PBE+D3(BJ) run on Sb2Se3 (space group Pnma) finished: average volume per atom = 26.4 A^3/atom; vs lab value: volume 26.92 Å³/atom (diffraction)
GGA-PBE run on TaTe4 (space group P4/mcc, no. 124) finished: average volume per atom = 30.5 A^3/atom; vs lab value: TaTe4 (P4cc): volume 28.89 Å³/atom (diffraction)
HSE run on ordered MoS1.5Se0.5 (space group P21/m, no. 11), nanosheet, 1 layer finished: computed lowest direct band-gap energy E_dir = 2.152 eV
DFT-LDA run on Sc2Ge2SeS4 (space group P3m1, no. 156) finished: conduction-band effective mass = 0.33 m₀
PET-MAD-S 1.6 (machine-learned potential) run on ordered W0.75Mo0.25 (space group Cmmm, no. 65), (010) face, 6.7 Å film finished: γ_surf = 3.39 J m⁻²
GGA-PBE run on NbWGe2Si2 (space group Amm2, no. 38), (010) face, 7.0 Å film finished: mean nearest-neighbor separation = 2.600 angstrom, distance between the top and bottom atomic planes of the slab = 5.331 angstrom, minimum distance between any two atoms = 2.507 angstrom
r²SCAN run on TiTaNb2N4 (space group P3m1, no. 156), Zr atom occupying a Ta lattice site, 1 in 4 finished: near-Fermi-level density of states (DOS, window half-width ≈ 0.4 eV) = 0.306 states/eV per atom
r²SCAN run on AlCu (space group C2/m) (remark: doubtful: it includes the strain energy of another functional's geometry) finished: formation enthalpy = -0.13 eV per atom; vs lab value: AlCu (η2, C2/m): formation enthalpy -39.9 kJ/mol
GGA-PBEsol run on SrCaPBr (space group P4/mmm, no. 123), neutral Ca-on-Sr antisite, 32-atom cell, from the pure elements finished: E_form = -0.05 eV
GGA-PBEsol run on HfWCN (space group P3m1, no. 156) finished: computed Eg = 0.00 eV
WC run on zinc-blende Si0.5Ge0.5, (110) face, 9.8 Å film, hydrogen-capped finished: CBM depth below vacuum = 3.40 eV
SevenNet-0 (machine-learned potential) run on ordered Sn0.0625Ge0.0625Si0.875 (space group P-42m, no. 111), neutral Sn self-interstitial, 32-atom cell, from the pure elements finished: E_form = 2.81 eV